crystal & symmetry & case & functional & remark & result & measured \\
\hline
orthorhombic NbVN$_2$ & #25 & +1.6% biaxial strain in the (001) plane, other dimensions held & r²SCAN & without LO-TO splitting & highest Γ-point phonon frequency 609 cm⁻¹ & - \\
trigonal NbSSe & #164 & - & PBE+D3(BJ) & - & DOS within ~0.2 eV of E$_F$ 0.884 states/eV per atom; elastic modulus C$_{11}$ 163.4 GPa; elastic modulus C$_{12}$ 55.00 GPa; elastic modulus C$_{13}$ 16.25 GPa; elastic modulus C$_{33}$ 58.58 GPa; elastic modulus C$_{44}$ -8.90 GPa & - \\
ScNi2F8 & I-42m & - & PBE+U & - & formation enthalpy -2.8 eV per atom & - \\
trigonal WMoSeTe$_3$ & #156 & -0.75% biaxial strain in the (0001) plane & rev-vdW-DF2 & - & lowest Γ-point phonon frequency excluding acoustic modes (imaginary reported as negative) 24.71 cm⁻¹ & - \\
CdHgTe2 & Cm & Cm order with 39% unlike pairs & r2SCAN+D3(BJ) & - & atomic volume 35 A^3/atom & - \\
rock-salt CdS & Fm-3m & - & PBE0 & - & computed minimum direct band gap 3.157 eV & CdS (P63mc): band gap 2.42 eV \\
Hf2SrBaO6 & I-42m & - & GGA-PBEsol & doubtful & unit-cell parameter c 8.334 Å; average Hf-site bond length (6 nearest neighbors) 2.083 Å & - \\
trigonal ordered In$_{0.5}$Al$_{0.5}$N & #156 & +0.5% uniaxial strain along [0001] & GW (G0W0 from PBE) & - & computed minimum direct band gap 1.841 eV & In0.5Al0.5N (alloy, wurtzite, P63mc): optical gap 2.56 eV (film, sputtered on sapphire, degenerate n-type 10^20-10^21 cm-3, Burstein-Moss shifted) \\
AuSbW2O8 & P2 & - & LDA & - & formation enthalpy -2.0 eV per atom & - \\
Zn7S5Se2 & I-4m2 & +2.25% shear strain between [001] and [100] & GGA-PBEsol & - & electron effective mass 0.14 m_e & - \\
hexagonal BN (boron nitride) & #187 & - & r2SCAN+rVV10 & without LO-TO splitting & highest Γ-point phonon frequency 1367 cm⁻¹ & BN (hexagonal, AA' stacking, P63/mmc): highest zone-centre phonon 1366 cm⁻¹ (Raman spectroscopy) \\
trigonal Tl$_2$As$_2$HfS$_6$ & #147 & - & optB88-vdW & - & harmonic mean of the directional hole effective masses 0.582 m_e & - \\
orthorhombic MnNi$_2$Ge$_2$ & #63 & - & PET-OMat-S (machine-learned potential) & - & atomic volume 14 A^3/atom & - \\
monoclinic CdZn$_3$SO$_3$ & #6 & +1.5% biaxial strain in the (001) plane, other dimensions held & GGA-PBEsol & - & energy relative to the unstrained structure 4.005 meV/atom; average in-plane normal stress (+ tensile, − compressive) 2.802 GPa & - \\
TiSi2O6 & C2 & at 7.5 GPa & rigid-ion Morse (force field) & - & atomic volume 12 A^3/atom & - \\
tiemannite (mercury selenide) & - & +4.5% biaxial strain in the (001) plane & GGA-PBEsol & without LO-TO splitting & highest Γ-point phonon frequency 124 cm⁻¹ & unstrained HgSe (F-43m): highest zone-centre phonon 132 cm⁻¹ (far-infrared reflectivity) \\